Computed values

mBEEF gives Al4BNSb4 (R3m, No. 160) a V/N of 23 Å³/atom.
rigid-ion Morse (force field) gives antifluorite Li2O (uniaxial strain ∥ [001]: +1%) a V/N of 8 Å³/atom. Experimentally, unstrained Li2O (Fm-3m) has a volume of 8.19 Å³/atom (diffraction).
rVV10 predicts that SbNTe (P21/c, No. 14) (ε_biax = +1% in the (001) plane) has a V/N of 35 Å³/atom.
PET-OMAD-S (machine-learned potential) predicts that HgCd2STe2 (Cm, No. 8) has a V/N of 31 Å³/atom.
PET-OMat-S (machine-learned potential) gives Hg4SSe3 (R-3m, No. 166) a V/N of 24 Å³/atom.
PBEsol predicts that MgHgGe2As3P (P1, No. 1) has a V/N of 24 Å³/atom.
PBEsol gives Ba3Ca3BiSb2H3 (R32) a V/N of 28 Å³/atom.
HSE06 gives MgCdHg2S4 (Pm, No. 6) a V/N of 25 Å³/atom.
rev-vdW-DF2 predicts that SrCaAl4Pt2Pb2 (Amm2, No. 38) has a V/N of 23 Å³/atom.
PBEsol gives LaPt5 (Cmmm, No. 65) a V/N of 18 Å³/atom. As measured, LaPt5 (P6/mmm) has a volume of 18.42 Å³/atom (diffraction).
r2SCAN predicts that Ba2AlNbO6 (Fm-3m, No. 225) (uniaxial strain ∥ [111]: +1.2%) has a V/N of 13 Å³/atom.
r2SCAN predicts that In2AsP (Cm, No. 8) has a V/N of 27 Å³/atom.
PET-OMat-S (machine-learned potential) gives LiBa2NS (P4/mmm, No. 123) a V/N of 25 Å³/atom.
EAM (force field) gives Ti4AlAg3 (I4/mmm) a V/N of 18 Å³/atom.
PET-MAD-S 1.6 (machine-learned potential) gives Y4Au3Zn (P4/mmm, No. 123) a V/N of 23 Å³/atom.
r2SCAN predicts that Ba3Ti2O7 (Fmm2, No. 42) (uniaxial strain ∥ [010]: -2.25%) has a V/N of 14 Å³/atom.
r2SCAN predicts that RuGe2 (C2/m, No. 12) (uniaxial strain ∥ [100]: -1%) has a V/N of 15 Å³/atom.
r2SCAN gives wurtzite MgTe (uniaxial strain ∥ [11-20]: -1%) a V/N of 34 Å³/atom. In experiments on unstrained MgTe (P63mc), the volume is 32.42 Å³/atom (diffraction).
r2SCAN predicts that AuGa (I41/amd, No. 141) has a V/N of 17 Å³/atom. When AuGa (Pnma) is measured, the volume is 17.14 Å³/atom (diffraction).
rMS-RPBEl gives TaNb2Si3C6 (P3m1, No. 156) a V/N of 12 Å³/atom.
LDA predicts that TaMoN2 (P-6, No. 174) has a V/N of 11 Å³/atom.
PBEsol predicts that RbPbTlBr6 (P312) (+1.5% biaxial strain in the (11-20) plane) has a V/N of 40 Å³/atom.
vdW-DF-C09 predicts that PbCO2Cl (C2/m) has a V/N of 16 Å³/atom.
CHGNet 0.3.0 (machine-learned potential) predicts that SrCaLa4In2N2 (I4/mmm, No. 139) has a V/N of 27 Å³/atom.
HSE06 gives Ag3BiTe4 (I4/mmm, No. 139) a V/N of 27 Å³/atom.
r2SCAN predicts that HfZr2Ru3 (P4/mmm, No. 123) has a V/N of 17 Å³/atom.
r2SCAN predicts that GaN (Cmc21) has a V/N of 11 Å³/atom. In experiments on GaN (P63mc), the volume is 11.52 Å³/atom (diffraction).
r2SCAN gives MoSi2-type Au2Al (I4/mmm, No. 139) (ε_biax = +3% in the (110) plane) a V/N of 17 Å³/atom.
PET-OMAD-S (machine-learned potential) gives Mg3Ga (Pm-3m, No. 221) a V/N of 20 Å³/atom.
PBEsol gives B3N2P (P3m1, No. 156) a V/N of 8 Å³/atom.
r2SCAN gives La4Cu3Ge (Pmm2, No. 25) a V/N of 25 Å³/atom.
SevenNet-0 (machine-learned potential) gives BaRhAs2 (R-3m, No. 166) (remark: doubtful: it relaxed to a cell whose proportions differ from the given one's by over 8%) a V/N of 23 Å³/atom.